{"compound": "WMoSe2Te2", "space_group": "P3m1", "system": "neutral Te-on-Se antisite (next to 3 W), 24-atom cell", "method": "LAK", "calculated max. energy gap near E_F [eV]": 0.861, "calculated gap between the highest occupied and lowest unoccupied levels [eV]": 0.861}
{"compound": "SnCSi14", "space_group": "P-42m", "method": "HSEsol", "calculated max. energy gap near E_F [eV]": 0.640, "calculated gap between the highest occupied and lowest unoccupied levels [eV]": 0.640}
{"compound": "Al₅P₃As₂", "space_group": "Cm, monoclinic", "method": "r²SCAN", "calculated max. energy gap near E_F [eV]": 1.594, "calculated gap between the highest occupied and lowest unoccupied levels [eV]": 1.594}
{"compound": "lithium bismuth tin oxide LiBiSn₂O₆", "space_group": "R3, rhombohedral", "method": "mBJ", "calculated max. energy gap near E_F [eV]": 3.514, "calculated gap between the highest occupied and lowest unoccupied levels [eV]": 3.514}
{"compound": "2H-WTe₂", "system": "S_{Te}, 1 out of 16", "method": "HSE06@PBE", "calculated max. energy gap near E_F [eV]": 1.139, "calculated gap between the highest occupied and lowest unoccupied levels [eV]": 1.139, "observed": "WTe2 (1T' monolayer, Pmn21): band gap = 0.06 eV (monolayer, film, ARPES)"}
{"compound": "barium bismuth tantalum oxide Ba₂BiTaO₆", "space_group": "Pm, monoclinic", "system": "neutral Hᵢ, simulation box of 30 atoms", "method": "revPBE", "remark": "doubtful: the moment doesn't fit the electron count, so bands are partly filled on this k-mesh", "calculated max. energy gap near E_F [eV]": 1.932, "calculated gap between the highest occupied and lowest unoccupied levels [eV]": 0.000, "observed": "Ba2BiTaO6 (R-3): band gap = 3.2 eV (film, 40 nm, optical absorption)"}
{"compound": "lithium tantalum niobium oxide Li₂TaNbO₆", "space_group": "R3, rhombohedral", "system": "neutral Nb_{Ta}, simulation box of 40 atoms", "method": "HSE06@PBE", "calculated max. energy gap near E_F [eV]": 5.496, "calculated gap between the highest occupied and lowest unoccupied levels [eV]": 5.496}
{"compound": "SnGeSSe", "space_group": "Pm, monoclinic", "method": "vdW-DF2", "calculated max. energy gap near E_F [eV]": 0.849, "calculated gap between the highest occupied and lowest unoccupied levels [eV]": 0.849}